Simulation summary

Compound; Space group; System; Theory; Result; measured
CuAu-ordered GaAlN2; P-4m2; -; GGA-PBE; "a-axis lattice constant 3.169 Å; unit cell dimension c 4.466 Å; theoretical density 4.617 g cm⁻³; mean nearest-neighbor separation 1.924 Å"; -
orthorhombic lead zirconium tin oxide (Pb₂ZrSnO₆); Pmm2; -; GGA-PBEsol; "a-axis lattice constant 4.105 Å; cell parameter along the b axis 8.166 Å; unit cell dimension c 4.189 Å; theoretical density 8.518 g cm⁻³; mean nearest-neighbor separation 2.126 Å"; -
monoclinic Nb₂Mo₂Se₅Te₃; Pm; -; PBE+D3(BJ); "a-axis lattice constant 5.944 Å; cell parameter along the b axis 3.422 Å; unit cell dimension c 13.02 Å; theoretical density 7.242 g cm⁻³; mean nearest-neighbor separation 2.607 Å; angle β between the conventional lattice vectors a and c 90.23 °"; -
orthorhombic barium nickel phosphide (Ba₃Ni₄P₄); Immm; -; GGA-PBE; "a-axis lattice constant 3.983 Å; cell parameter along the b axis 6.663 Å; unit cell dimension c 18.97 Å"; -
ScAlO3; R32; -2% uniaxial strain along [0001]; GGA-PBEsol; "a-axis lattice constant 5.093 Å; unit cell dimension c 13.29 Å; theoretical density 4.000 g cm⁻³; mean nearest-neighbor separation 1.950 Å; distance from oxygen to the closest atom in its first coordination shell 1.909 Å; d_max from O to its first coordination shell 2.009 Å"; unstrained ScAlO3 (perovskite, Pnma): density = 4.28 g/cm³
Ba2CrMnO6; P-3m1; +1% biaxial strain in the (0001) plane; GGA-PBE; "a-axis lattice constant 5.854 Å; unit cell dimension c 4.755 Å; theoretical density 5.620 g cm⁻³; mean nearest-neighbor separation 2.127 Å; distance from barium to the closest atom in its first coordination shell 2.932 Å; d_max from Ba to its first coordination shell 3.048 Å"; -
epsilon-Ni₃N; -; -2% isotropic strain within the (0001) plane; GGA-PBE; "a-axis lattice constant 4.516 Å; unit cell dimension c 4.406 Å; theoretical density 8.111 g cm⁻³; mean nearest-neighbor separation 1.873 Å; distance from nitrogen to the closest atom in its first coordination shell 1.873 Å; d_max from N to its first coordination shell 1.873 Å"; "Ni3N (hexagonal, P6322): a = 4.62, c = 4.3 Å (recovered from 20 GPa and 2000 K, electron diffraction); unstrained Ni3N (hexagonal, P6322): density = 7.66 g/cm³"
trigonal gallium indium nitride (GaIn₃N₄); P3m1; -; GGA-PBEsol; "a-axis lattice constant 3.448 Å; unit cell dimension c 11.24 Å; theoretical density 6.747 g cm⁻³; mean nearest-neighbor separation 2.072 Å; distance from nitrogen to the closest atom in its first coordination shell 1.928 Å; d_max from N to its first coordination shell 2.178 Å"; -
hexagonal ReWS₂Se₂; P6̄m2; +1% axial strain in the [11̄00] direction; PBE+D3(BJ); "a-axis lattice constant 3.176 Å; unit cell dimension c 12.57 Å; theoretical density 8.998 g cm⁻³; mean nearest-neighbor separation 2.471 Å; distance from tungsten to the closest atom in its first coordination shell 2.411 Å; d_max from W to its first coordination shell 2.418 Å"; -
orthorhombic titanium tungsten oxide (TiWO₅); Amm2; +3% isotropic strain within the (010) plane; LDA; "a-axis lattice constant 3.854 Å; cell parameter along the b axis 3.719 Å; unit cell dimension c 12.93 Å; theoretical density 5.586 g cm⁻³; mean nearest-neighbor separation 1.895 Å; distance from oxygen to the closest atom in its first coordination shell 1.810 Å"; -
rhombohedral iron cobalt gallium silicide (Fe₄Co₈Ga₃Si); R3̄m; -; GGA-PBE; "a-axis lattice constant 4.028 Å; unit cell dimension c 39.51 Å"; -
monoclinic W₃GeSi₅; Cm; -1.5% axial strain in the [010] direction; r²SCAN; "a-axis lattice constant 12.09 Å; cell parameter along the b axis 4.502 Å; unit cell dimension c 4.558 Å; theoretical density 10.41 g cm⁻³; mean nearest-neighbor separation 2.592 Å; distance from tungsten to the closest atom in its first coordination shell 2.591 Å"; -
rhombohedral Ta₅C₂N₃; R3̄m; external pressure of 8 GPa; GGA-PBEsol; "a-axis lattice constant 3.089 Å; unit cell dimension c 37.97 Å; theoretical density 15.41 g cm⁻³; mean nearest-neighbor separation 2.169 Å; mean bond length between the Ta site and its 6 nearest neighbours 2.188 Å"; -
rhombohedral Ti₂CSi; R3̄m; -; GGA-PBEsol; "a-axis lattice constant 3.024 Å; unit cell dimension c 19.29 Å; theoretical density 4.428 g cm⁻³; mean nearest-neighbor separation 2.248 Å; distance from carbon to the closest atom in its first coordination shell 2.099 Å; d_max from C to its first coordination shell 2.099 Å"; -
HgZnGaSb2; P2/m; at 8 GPa; GGA-PBE; "a-axis lattice constant 4.083 Å; cell parameter along the b axis 3.991 Å; unit cell dimension c 7.206 Å; theoretical density 8.429 g cm⁻³; mean nearest-neighbor separation 2.740 Å; distance from gallium to the closest atom in its first coordination shell 2.855 Å"; -
tetragonal hafnium oxide (HfO₂); P4₂/nmc; -; GGA-PBEsol; "a-axis lattice constant 3.570 Å; unit cell dimension c 5.141 Å; theoretical density 10.67 g cm⁻³; mean nearest-neighbor separation 2.076 Å; distance from oxygen to the closest atom in its first coordination shell 2.076 Å; d_max from O to its first coordination shell 2.571 Å"; HfO2 (tetragonal, P42/nmc): density = 10 g/cm³ (high-temperature form)
Sr2ZrTiO6; P4/mcc; +3% biaxial strain in the (001) plane; GGA-PBEsol; "a-axis lattice constant 5.774 Å; unit cell dimension c 8.013 Å; theoretical density 5.102 g cm⁻³; mean nearest-neighbor separation 2.133 Å; distance from strontium to the closest atom in its first coordination shell 2.659 Å; d_max from Sr to its first coordination shell 3.077 Å"; -
rhombohedral hafnium zirconium oxide (Hf₃Zr₂O₁₀); R3̄m; +4.5% isotropic strain within the (101̄0) plane; GGA-PBEsol; "a-axis lattice constant 3.487 Å; unit cell dimension c 45.61 Å; theoretical density 8.741 g cm⁻³; mean nearest-neighbor separation 2.124 Å; distance from oxygen to the closest atom in its first coordination shell 2.117 Å; d_max from O to its first coordination shell 2.288 Å"; -
InGa3As2Sb2; P3m1; +0.8% biaxial strain in the (0001) plane; GGA-PBE; "a-axis lattice constant 4.325 Å; unit cell dimension c 14.19 Å; theoretical density 5.180 g cm⁻³; mean nearest-neighbor separation 2.608 Å; distance from gallium to the closest atom in its first coordination shell 2.513 Å; d_max from Ga to its first coordination shell 2.705 Å"; -
hexagonal CuSe; -; initial structure: P63/mmc; PBE+D3(BJ); "a-axis lattice constant 3.977 Å; unit cell dimension c 17.21 Å; theoretical density 6.023 g cm⁻³; mean nearest-neighbor separation 2.357 Å; d_min(Cu–any atom) 2.296 Å"; a = 3.94, c = 17.26 Å (hexagonal), density = 5.99 g/cm³ (klockmannite (α))
tetragonal hafnium zirconium titanium oxide (Hf₂ZrTiO₈); P4̄2m; +1.2% isotropic strain within the (001) plane; r²SCAN; "a-axis lattice constant 5.099 Å; unit cell dimension c 5.018 Å; theoretical density 7.941 g cm⁻³; mean nearest-neighbor separation 2.001 Å; distance from zirconium to the closest atom in its first coordination shell 2.096 Å; d_max from Zr to its first coordination shell 2.358 Å"; -
orthorhombic zirconium titanium germanide (ZrTi₉Ge₆); Amm2; +1.6% isotropic strain within the (010) plane; GGA-PBEsol; "a-axis lattice constant 5.261 Å; cell parameter along the b axis 13.12 Å; unit cell dimension c 7.579 Å; theoretical density 6.079 g cm⁻³; mean nearest-neighbor separation 2.602 Å; distance from zirconium to the closest atom in its first coordination shell 2.651 Å"; -
AgZn3; P-6m2; +1.2% biaxial strain in the (0001) plane; GGA-PBE; "a-axis lattice constant 2.896 Å; unit cell dimension c 8.703 Å; theoretical density 7.988 g cm⁻³; mean nearest-neighbor separation 2.726 Å; distance from silver to the closest atom in its first coordination shell 2.779 Å; d_max from Ag to its first coordination shell 2.896 Å"; -
orthorhombic Sn₂SSe; Pmn2₁; -3% isotropic strain within the (010) plane; rev-vdW-DF2; "a-axis lattice constant 3.989 Å; cell parameter along the b axis 11.70 Å; unit cell dimension c 4.271 Å; theoretical density 5.806 g cm⁻³; mean nearest-neighbor separation 2.719 Å; distance from sulfur to the closest atom in its first coordination shell 2.640 Å"; -
tetragonal lithium manganese arsenide (LiMnAs); P4/nmm; +1% axial strain in the [110] direction; GGA-PBEsol; "a-axis lattice constant 3.696 Å; unit cell dimension c 6.339 Å; theoretical density 5.247 g cm⁻³; mean nearest-neighbor separation 2.481 Å; distance from lithium to the closest atom in its first coordination shell 2.659 Å; d_max from Li to its first coordination shell 2.844 Å"; unstrained LiMnAs (LiMnP type, P4/nmm): density = 4.02 g/cm³ (measured density)
α-AlF₃; R3̄c; -; GGA-PBEsol; "a-axis lattice constant 4.941 Å; unit cell dimension c 12.58 Å; theoretical density 3.147 g cm⁻³; mean nearest-neighbor separation 1.818 Å"; a = 4.92 Å (hexagonal), density = 3.1 g/cm³ (trigonal)
Ga2B3N3P2; Cm; at 10 GPa; GGA-PBE; "a-axis lattice constant 9.716 Å; cell parameter along the b axis 3.054 Å; unit cell dimension c 7.488 Å; theoretical density 4.602 g cm⁻³; mean nearest-neighbor separation 1.707 Å; distance from nitrogen to the closest atom in its first coordination shell 1.508 Å"; -
rhombohedral yttrium lutetium oxide (YLuO₃); R32; -; GGA-PBE; "a-axis lattice constant 5.746 Å; unit cell dimension c 15.11 Å; theoretical density 7.194 g cm⁻³; mean nearest-neighbor separation 2.224 Å; distance from oxygen to the closest atom in its first coordination shell 2.214 Å; d_max from O to its first coordination shell 2.368 Å"; -
B2 RuGa; -; -; GGA-PBEsol; "a-axis lattice constant 2.991 Å; theoretical density 10.60 g cm⁻³; mean nearest-neighbor separation 2.590 Å"; a = 3.01 Å (diffraction)
trigonal TiMo₃Se₃Te₅; P3m1; -1.5% isotropic strain within the (0001) plane; rev-vdW-DF2; "a-axis lattice constant 3.435 Å; unit cell dimension c 27.31 Å; theoretical density 7.202 g cm⁻³; mean nearest-neighbor separation 2.637 Å; distance from molybdenum to the closest atom in its first coordination shell 2.555 Å; d_max from Mo to its first coordination shell 2.727 Å"; -
orthorhombic intermetallic Cu₆AlSn; Pmm2; +3% axial strain in the [001] direction; GGA-PBEsol; "a-axis lattice constant 4.198 Å; cell parameter along the b axis 5.268 Å; unit cell dimension c 4.727 Å; theoretical density 8.372 g cm⁻³; mean nearest-neighbor separation 2.550 Å; distance from tin to the closest atom in its first coordination shell 2.634 Å"; -
Al2NP; P-6m2; -; rev-vdW-DF2; "a-axis lattice constant 3.659 Å; unit cell dimension c 5.731 Å; theoretical density 2.472 g cm⁻³; mean nearest-neighbor separation 2.113 Å"; -